Simulation summary

With r2SCAN+rVV10, we obtain for Bi3SbS6 (Pmc21) a calculated density of 6.26 g cm⁻³, an E_hull (compound itself excluded from the hull) of 3 meV atom⁻¹ and a cohesive energy E_c of 3.31 eV per atom.
With HSE06, we obtain for RbBS2 (R-3c) a computed E_gap of 3.86 eV.
With r2SCAN, we obtain for Ti2WO (P4/nmm) a net magnetization of 0.00 μB/atom.
Calculations on 1T-PtS2 (P-3m1) with HSE06 yield a computed E_gap of 0.83 eV. When PtS2 (P-3m1) is measured, the band gap is 0.7 eV (powder, quoted from Hulliger).
Calculations on LaAlTeO6 (P-31c) with HSE06 yield a computed E_g (direct) of 5.81 eV.
Calculations on the (010) facet of Ca3Zn2Ge3 (Cmcm) with RPBE yield a nitrogen adsorption energy calculated with the RPBE functional of 0.56 eV.
With r2SCAN, we obtain for CsRuIr2As3 (F222) a net magnetization of 0.00 μB/atom.
With r2SCAN, we obtain for K3Na2Au3Hf4O12 (C2/m) a net magnetization of 0.00 μB/atom.
Calculations on Ni4GeO6 (P-3m1) with r2SCAN+U (remark: the magnetic order is undecided) yield a maximum magnetic moment on an individual atom of 1.71 μ_B, a spontaneous magnetization of 0.22 T and an energy change from FM to the most stable non-FM ordering of -74 meV per magnetic atom.
With r2SCAN+rVV10, we obtain for Cs2Ru8Ir4Al7Ge3Si2 (P4mm) a formation energy per atom of -0.54 eV per atom.
With r2SCAN, we obtain for Zr3AlC2 MAX phase a computed E_gap of 0.00 eV.
With r2SCAN+rVV10, we obtain for Tl4HfSe4 (P-1) a bulk modulus B of 25 GPa.
Calculations on Ba4Ge2O (P21/m) with r2SCAN+rVV10 yield a calculated density of 4.98 g cm⁻³, an E_hull (compound itself excluded from the hull) of 120 meV atom⁻¹, a cohesive energy E_c of 4.05 eV per atom and a density of states at the Fermi energy of 0.17 per eV per atom.
With r2SCAN, we obtain for MgZr16CdC8Te6 (Pm) a net magnetization of 0.00 μB/atom.
Calculations on the (113) facet of AcNi2As2 (Pnma) (NM calculation) with r2SCAN yield a WF of 3.66 eV.
Calculations on Sr4Bi3 (I-43d) (ion: Bi, by: vacancy, directions: 1) with r2SCAN+rVV10 (on a learned potential's structures, which DFT didn't relax again where its forces were small, with any size correction from that potential's own relaxations) yield an E_m(V_Bi) along the lowest-barrier path of 1.15 eV.
Calculations on La12RuIr6 (R-3) with r2SCAN yield a bulk modulus B of 62 GPa.
Calculations on the (010) surface of V3Ni13Zn2 (Cmmm) with RPBE (remark: on (010), C next to Ni, O to Ni and Zn) yield an activation barrier E_a for dissociating gaseous CO2 on the surface, calculated with the RPBE functional of 1.04 eV, a DFT-RPBE transition state energy for dissociative chemisorption of CO2 of 1.04 eV and a DFT-RPBE energy of side-by-side CO2 dissociation products of 0.22 eV.
With r2SCAN, we obtain for HfNi4Cd (F-43m) a net magnetization of 0.00 μB/atom.
Calculations on the (041) facet of LiTb4Ni (Cmc21) with r2SCAN yield an E_surf of 0.93 J/m^2.
With r2SCAN+rVV10, we obtain for the (111) surface of Ba4Sb2Te (Cc) (remark: may be polar) an E_surf of 0.64 J/m^2.
With HSE06+D3, we obtain for KBi(BO3)2 (R-3) a formation energy per atom of -1.88 eV per atom.
Calculations on V3AuC2 (P-3m1) with r2SCAN (remark: with spin-orbit coupling) yield an E_hull (compound itself excluded from the hull) of 33 meV atom⁻¹.
Calculations on the (100) surface of HfZr2O6 (Pbca) with r2SCAN yield an E_surf of 1.73 J/m^2.